{"formula": "Ta3N5", "case": "thin (001)-oriented layer, ~10 Å thick, outermost Ta replaced by Nb", "xc": "DFT-PBE", "electron affinity (EA) [eV]": 3.35}
{"formula": "Ta2LuYO8", "sg": "C2, #5", "case": "neutral native O interstitial (O_i), 24-atom simulation cell", "xc": "HSE06@PBE", "computed widest DOS gap near the Fermi level E_F [eV]": 5.606, "computed gap between the highest occupied and lowest unoccupied levels [eV]": 5.606}
{"formula": "TaSSe", "sg": "P63mc", "xc": "vdW-DF-C09", "density of states N(E) averaged over approximately E_F ± 0.2 eV [states/eV per atom]": 0.781}
{"formula": "RuCu2Sc3", "sg": "P-3m1, #164", "xc": "DFT-PBE", "compression modulus [GPa]": 105}
{"formula": "Zr2As3Se", "sg": "P4mm, #99", "case": "neutral Zr-site vacancy (V_Zr) (next to 8 As and 1 Se), 24-atom simulation cell", "xc": "DFT-PBEsol", "density of states N(E) averaged over approximately E_F ± 0.4 eV [states/eV per atom]": 0.332}
{"formula": "Bi2Te3-type In2Te3", "sg": "R-3m", "case": "sheet, 3 layers", "xc": "DFT-PBE", "work function φ [eV]": 5.15}
{"formula": "BiMnSbTe4", "case": "Sn substituting for Sb (Sn_Sb) in a sheet, 1 out of 4", "xc": "DFT-PBEsol", "net μ_spin per cell [Bohr magnetons]": 19, "maximum local spin moment [Bohr magnetons]": 4.096}
{"formula": "fcc La", "sg": "Fm-3m", "experimental value": "volume 37.13 Å³/atom (diffraction)", "xc": "DFT-PBEsol", "volume [A^3/atom]": 33.4}
{"formula": "InSc3N4", "sg": "P4/mmm, #123", "case": "(110) face, thickness t = 9.1 Å", "xc": "DFT (LDA)", "VBM depth below vacuum [eV]": 4.12}
{"formula": "PbSiGe2", "sg": "R3m, #160", "case": "(11-20) face, thickness t = 8.5 Å", "xc": "DFT-PBE", "average nearest-neighbor distance [Å]": 2.513, "slab thickness d between the centres of the outermost atoms [Å]": 7.690, "shortest interatomic distance d_min [Å]": 2.418}
{"formula": "Sn2CdMgO6", "sg": "R3, #146", "case": "neutral Mg-site vacancy (V_Mg), 40-atom simulation cell", "xc": "DFT-PBEsol", "net μ_spin per cell [Bohr magnetons]": 2, "maximum local spin moment [Bohr magnetons]": 0.137}
{"formula": "Mo2N", "sg": "R-3m, #166", "case": "(11-20) face, thickness t = 4.4 Å", "xc": "DFT-PBE", "density of states N(E) averaged over approximately E_F ± 0.2 eV [states/eV per atom]": 0.806}